Simulation summary

formula, symmetry, case, method, volume [Å³/atom], measured
monoclinic Mg3Zn5O8, Pm, -, rigid-ion Morse (force field), 11.8, -
trigonal HgZn3S4, P3m1, biaxially strained by +0.75% in the (0001) plane, PET-OMat-S (machine-learned potential), 22.0, -
monoclinic ZrO2, P21/c, -, PBEsol, 11.6, volume 11.74 Å³/atom (diffraction)
tetragonal Mn2PtNi5, P4/mmm, -, PBEsol, 11.5, -
InGa3Te4, P3m1, -, r²SCAN+D4, 31.9, -
TiMoSe2, P-3m1, -, PBE, 17.0, -
hexagonal NbMoS4, P-6m2, +1.5% uniaxial strain parallel to [11-20], rev-vdW-DF2, 18.9, -
hexagonal Dy2NdFe9Al6, P6/mmm, -, PBE, 15.6, -